First-principles data

Task: estimate the r2SCAN+rVV10 result for AgSb₃ (No. 166).
Answer: V/N 25.9 Å3/atom

Q: What does r²SCAN give for yavapaiite-type BaO₈P₂Sn?
A: The V/N is 14.2 Å3/atom.
Experiment gives it a volume of 14.13 Å³/atom (293 K, diffraction).

Q: What does r²SCAN give for Al₃BaSi (No. 107)?
A: The V/N is 22.5 Å3/atom.

Task: estimate the r2SCAN+rVV10 result for Bi₄SeY₅ (No. 87).
Answer: V/N 29.7 Å3/atom

Q: What does rev-vdW-DF2 give for AsCdSb (No. 160)?
A: The V/N is 25.4 Å3/atom.

Task: estimate the r²SCAN result for Fe₂Sc₆Tl (No. 71).
Answer: V/N 21.0 Å3/atom

Q: What does r²SCAN give for CoSi₂Tm (No. 63)?
A: The V/N is 15.6 Å3/atom.

Q: What does r²SCAN give for Ga₁₁NbO₂₈Pr₆ (No. 5)?
A: The V/N is 12.9 Å3/atom.

Task: estimate the HSE result for Ba₂GaGeP (No. 11).
Answer: V/N 32.7 Å3/atom

Task: estimate the r²SCAN result for FeGe₃Mn₂ (No. 65).
Answer: V/N 14.9 Å3/atom

Q: What does r2SCAN+rVV10 give for La₂OSc₂ (No. 123)?
A: The V/N is 23.8 Å3/atom.

Task: estimate the PBE0 result for KZrSnF7 (Pnma).
Answer: V/N 17.4 Å3/atom
Experiment gives KZrSnF7 (Pmna) a volume of 15.50 Å³/atom (diffraction).

Task: estimate the r²SCAN result for MgZr3N (Pm-3m).
Answer: V/N 18.4 Å3/atom

Q: What does r²SCAN give for Ca₄Ga₃Si (No. 25)?
A: The V/N is 25.6 Å3/atom.

Q: What does optB88-vdW give for Al₂C₃Nb₅ (No. 166)?
A: The V/N is 14.0 Å3/atom.

Task: estimate the r2SCAN+rVV10 result for Zn2Sn2Sb3As (C2).
Answer: V/N 29.4 Å3/atom

Q: What does r2SCAN+U+rVV10 give for CsBiMnCl6 (P312)?
A: The V/N is 34.2 Å3/atom.

Q: What does r²SCAN give for V2Mn3Ga (Cmmm)?
A: The V/N is 13.7 Å3/atom.

Q: What does HSE give for CuCd2GaTe4 (I-42m)?
A: The V/N is 31.4 Å3/atom.

Task: estimate the r2SCAN+rVV10 result for Sn5Te6 (C2/m).
Answer: V/N 32.1 Å3/atom

Q: What does r²SCAN give for Sc2IrZn (Fm-3m)?
A: The V/N is 17.3 Å3/atom.

Q: What does HSE give for BLu₃O₆ (No. 36)?
A: The V/N is 11.6 Å3/atom.

Q: What does r²SCAN give for BaPtSb (No. 187)?
A: The V/N is 29.9 Å3/atom.

Task: estimate the r²SCAN result for IrPrZr (No. 129).
Answer: V/N 24.6 Å3/atom

Q: What does r²SCAN give for As₂Li₃Y (No. 164)?
A: The V/N is 17.5 Å3/atom.

Q: What does r²SCAN give for TiW (No. 65)?
A: The V/N is 16.0 Å3/atom.

Task: estimate the r2SCANh result for Ag₂BeS₄Si (No. 82).
Answer: V/N 19.1 Å3/atom

Task: estimate the r²SCAN result for alpha-I₃LaO₉.
Answer: V/N 15.6 Å3/atom
In experiments on it, the volume is 15.50 Å³/atom (293 K, diffraction).

Task: estimate the r2SCAN+rVV10 result for KPt₂S₃ (No. 166).
Answer: V/N 22.5 Å3/atom
In the lab, it shows a volume of 22.63 Å³/atom (diffraction).

Q: What does r2SCAN+rVV10 give for Cd₂MgS₃ (No. 36)?
A: The V/N is 24.1 Å3/atom.

Q: What does r²SCAN give for Cu2CoO3 (Pmmn)?
A: The V/N is 10.1 Å3/atom.
Measurements on it find a volume of 9.98 Å³/atom (diffraction).

Q: What does r²SCAN give for Cu₆GeZn (No. 187)?
A: The V/N is 12.1 Å3/atom.